Ge₃Mo₅ [I4/mcm] (+1.5% axial strain in the [001] direction) was studied in DFT-r2SCAN, where its cell length a equals 9.811 Å, its unit-cell parameter c equals 5.033 Å, its mass density equals 9.565 g/cm3, its avg. NN distance r_NN equals 2.562 Å, its minimum first-shell coordination distance d_min of Ge equals 2.516 Å and its longest Ge–neighbour distance in the first coordination sphere equals 2.852 Å. Measurements on unstrained Ge3Mo5 (W5Si3 type, I4/mcm) find a = 9.837, c = 4.973 Å.

Within HSE06+D3, C₁₈H₁₆N₂O₄ [P1̄] ((100) biaxial strain, ε_∥ = -3%, ε_⊥ = 0) (remark: doubtful) is found to have an electron effective mass m* of 3.05 m_e.

FeMnO₃ [P2₁/m] (12 GPa) was studied in DFT-r2SCAN, where its cell length a equals 5.159 Å, its lattice parameter b equals 2.848 Å, its unit-cell parameter c equals 6.551 Å, its mass density equals 5.554 g/cm3, its avg. NN distance r_NN equals 1.894 Å and its minimum first-shell coordination distance d_min of O equals 1.853 Å. Experimentally, FeMnO3 (bixbyite, Ia-3) at ambient pressure has a density of 4.945 g/cm³.

Within SevenNet-l3i5 (machine-learned potential), Ba₂Ge₆MgN₆O₆ [R3̄] is found to have a wavenumber of the lowest-lying optical phonon at the Brillouin zone centre (negative if imaginary) of 47.52 1/cm.

Al₂GaO₆Sc [P3̄m1] (cell parameters taken from ScInAl₂O₆) was studied in DFT-HSE06, where its calculated minimum direct energy gap equals 4.491 eV.

Within rVV10, CClN [Pmmn] (4.5 GPa) is found to have a calculated band gap of 4.64 eV.

CmPt₂ [Fd3̄m] was studied in N12, where its N(E) within ~0.2 eV of E_F equals 0.556 states/eV per atom, its spin polarisation near the Fermi level equals -22.00 % and its max. atomic spin moment m_s equals 6.622 μB.

Within DFT-HSE06, chalcopyrite ZnSnAs2 [I-42d] is found to have a calculated minimum direct energy gap of 0.703 eV. In experiments on it, the band gap is 0.75 eV.

Within DFT-r2SCAN, Ba2PbS3 [P-3m1] is found to have a mean atomic volume of 30.9 Å³ per atom.

Sn4SSeTe2 [P4/mmm] (on the lattice of Ge4SSeTe2) was studied in DFT-HSE06, where its calculated band gap equals 0.00 eV.

CoFe₄Rh [F4̄3m] was studied in MS-B86bl, where its heat of formation equals 0.13 eV/atom.

Cl₆In₂RbTi [R3] ((0001) biaxial strain, ε_∥ = +1.5%, ε_⊥ = 0) was studied in PBEsol+DMFT, where its largest paramagnetic-state d-shell local moment at long times equals 0.992 μB and its max. instantaneous d moment equals 1.385 μB.